Computed values

Task: estimate the HSE06 result for tetragonal Si2VW2 (space group P4/mbm, no. 127).
Answer: calculated E_g 0.0 eV

Q: What does LDA (VWN) give for Ga2AlAs3 (space group P3m1) (at 2 GPa)?
A: The calculated E_g is 0.7 eV.

Task: estimate the DSH result for triclinic Ge3S6Se2Si (space group P1, no. 1).
Answer: calculated E_g 3.7 eV

Task: estimate the HSE06 result for tetragonal ordered BeS0.5Se0.5 (space group P-4m2, no. 115) (pressure: 3 GPa).
Answer: calculated E_g 3.3 eV

Task: estimate the MN12-SX result for monoclinic AsClTe (space group C2/m, no. 12).
Answer: calculated E_g 1.2 eV

Task: estimate the r²SCAN result for hcp cadmium (-2.25% [11-20] uniaxial strain, lateral dimensions fixed).
Answer: calculated E_g 0.0 eV
Measurements on unstrained Cd (P63/mmc) find a band gap of 0 eV (a metal, no gap).

Task: estimate the optPBE-vdW result for O1-NiO2 (space group P-3m1) (+1.5% uniaxial strain along [1-100]).
Answer: calculated E_g 0.7 eV

Task: estimate the LAK result for hexagonal GeNi2Sr (space group P63/mmc, no. 194).
Answer: calculated E_g 0.0 eV

Task: estimate the r²SCAN result for hexagonal Ni3Ta (space group P63/mmc, no. 194).
Answer: calculated E_g 0.0 eV

Task: estimate the r²SCAN result for CuPt-ordered Ga0.5Al0.5As (ε_biax = +0.75% in the (0001) plane).
Answer: calculated E_g 1.2 eV

Q: What does HSE06 give for tetragonal MgSn2Y (space group P4/mmm, no. 123) (+1.5% shear deformation between [001] and [110])?
A: The calculated E_g is 0.0 eV.

Q: What does GAM give for Pb2AlTaO6 (space group Fm-3m) (at 6 GPa)?
A: The calculated E_g is 2.9 eV.